Compound	Space group	System	experiment	Theory	Remark	Result
CaB2C6	Fmm2	-	-	DFT (r2SCAN)	-	D_calc 2.16 g/cm3; formation energy with respect to competing phases 48 meV/atom
Ti3MoGa2	P-3m1	-	-	r2SCAN, quasi-harmonic to first order	-	direction-averaged linear expansion coefficient αL(300 K) computed with the r2SCAN functional 8.3 ppm/K; r²SCAN mean coefficient of linear thermal expansion (CLTE) between 300 and 1000 K 8.9 ppm/K; r2SCAN-calculated mean Grüneisen constant at 300 K 1.51; r2SCAN thermal pressure coefficient at 300 K 3.73 MPa/K; r2SCAN a-axis CTE at 300 K 7.8 ppm/K; axial thermal expansivity along b at T = 300 K from r²SCAN 7.8 ppm/K
MgTe (magnesium telluride)	F-43m	-	MgTe (phase not stated): cohesive energy 571 kJ/mol (heats of formation); MgTe (wurtzite, P63mc): density 3.85 g/cm³	r2SCAN+rVV10	-	D_calc 3.78 g/cm3; cohesive energy (E_coh) 3.19 eV per atom
ZrTi2O	Cmmm	-	-	the RPA on formation and cohesion (on r2SCAN's orbitals)	from hcp Zr and hcp Ti	energy of formation from the elements within the RPA -1.51 eV per atom
CeCrN2	Pnma	(112) face	-	DFT (r2SCAN)	-	ionization potential (IP) 3.15 eV
Mo3Mn3B8	Pmm2	-	-	DFT (r2SCAN)	-	V/N 9.1 Å^3/atom
Ni2PtGa	P4/mmm	nonmagnetic calculation	-	DFT (r2SCAN)	-	ΔHf -0.37 eV per atom
Bi2(SeO3)2(SeO4)	C2/c	-	-	hybrid DFT (HSE06)	-	ΔHf -0.91 eV per atom
C6H10S	C2/c	-	-	r2SCAN+D4	-	bulk modulus 8 GPa
Li3TeSe3Cl	R3m	-	-	r2SCAN+rVV10	-	V/N 25.3 Å^3/atom
Fe2WO6	Pbcn	-	-	r2SCAN+U	-	shear modulus 85.1 GPa; Young's modulus 224 GPa
PbMgO3	R3c	(11-26) face	-	DFT (r2SCAN)	may be polar	surface energy γ 1.41 J/m^2
In2AlN3	Cmc2_1	-	-	AFQMC on the volume (with the RPA's size correction)	-	bulk modulus from auxiliary-field quantum Monte Carlo 167.4 GPa; AFQMC equilibrium volume 13.56 Å^3/atom; ΔV/V (AFQMC − DFT) -0.2 %
inverse spinel Mg2SnO4	Imma	-	-	DFT (r2SCAN)	-	ΔHf -2.50 eV per atom
Fe5Co4Ge	R-3m	(0001) face	-	DFT (r2SCAN)	-	surface energy γ 2.22 J/m^2
Pb2HfZrO6	R3	-	-	the RPA on formation and cohesion (on r2SCAN's orbitals)	-	cohesive energy E_coh from ACFDT-RPA 6.03 eV per atom
juangodoyite Na2Cu(CO3)2	P21/c	-	-	r2SCAN+U	the magnetic order is undecided	largest site-resolved magnetic moment 0.69 μB; saturation magnetization 0.09 T; FM stabilisation energy against the most favourable competing order 0.0 meV per magnetic atom
MnAl3	Cmcm	(112) face	-	DFT (r2SCAN)	-	work function Φ 4.33 eV
K3SbS4 (potassium thioantimonate)	I-43m	-	-	AFQMC on cohesion (against r2SCAN)	-	AFQMC correction to the cohesive energy 0.07 eV per atom
Ta2WOs	Fm-3m	-	-	DFT (r2SCAN)	-	D_calc 18.73 g/cm3; formation energy with respect to competing phases -39 meV/atom; cohesive energy (E_coh) 8.35 eV per atom; density of states at the Fermi level 0.23 per eV per atom
Cu2ZnSe2S	Cmc21	-	-	DFT (r2SCAN)	-	net spin moment 0.00 Bohr magnetons per atom
Hf5CuSn3	P6_3/mcm	-	-	DFT (r2SCAN)	-	shear modulus 70 GPa; Young's modulus 176 GPa
BaGa4Se7 (BGSe)	Pc	-	band gap 2.91 eV (80 K)	hybrid DFT (HSE06)	-	calculated Eg^dir 2.56 eV; D_calc 4.92 g/cm3; formation energy with respect to competing phases 10 meV/atom
K4P2O6·4H2O	P21/c	-	-	r2SCAN+rVV10	-	calculated bandgap 4.73 eV